DFT results

[r2SCAN-L] Nb₃Cr (space group No. 12): density of states within about 0.2 eV of the Fermi level = 1.036 states/eV per atom, mean Fermi velocity = 4.022 10⁵ m/s
[MS2] LiGeBiSe₃ (space group No. 156): volume = 23.2 Å³/atom
[MACE-MPA-0 (machine-learned potential)] 27H-SiC, +0.5% biaxial strain parallel to (0001): volume = 10.7 Å³/atom; vs experiment: unstrained SiC (24-layer polytype, R3m): volume = 10.37 Å³/atom (diffraction)
[DFT (r2SCAN)] Cd₂HgZnS₄ (space group No. 6): mean electron effective mass = 0.13 m_e
[PET-OMat-S (machine-learned potential)] BaPtCdGa2 (space group I-4m2): shear modulus (Hill average) = 11.99 GPa, Young's modulus (Hill average) = 33.20 GPa, elastic constant C11 = 79.51 GPa, elastic constant C12 = 24.85 GPa, elastic constant C13 = 42.59 GPa, elastic constant C33 = 52.83 GPa
[DFT (PBEsol)] AuAgGa₂ (space group No. 63): density of states within about 0.2 eV of the Fermi level = 0.294 states/eV per atom
[MACE-MPA-0 (machine-learned potential)] Mn5Co3PtNi (space group P4mm): bulk modulus = 174 GPa
[MACE-MPA-0 (machine-learned potential)] NiAg (space group Pmma): formation energy = 0.28 eV/atom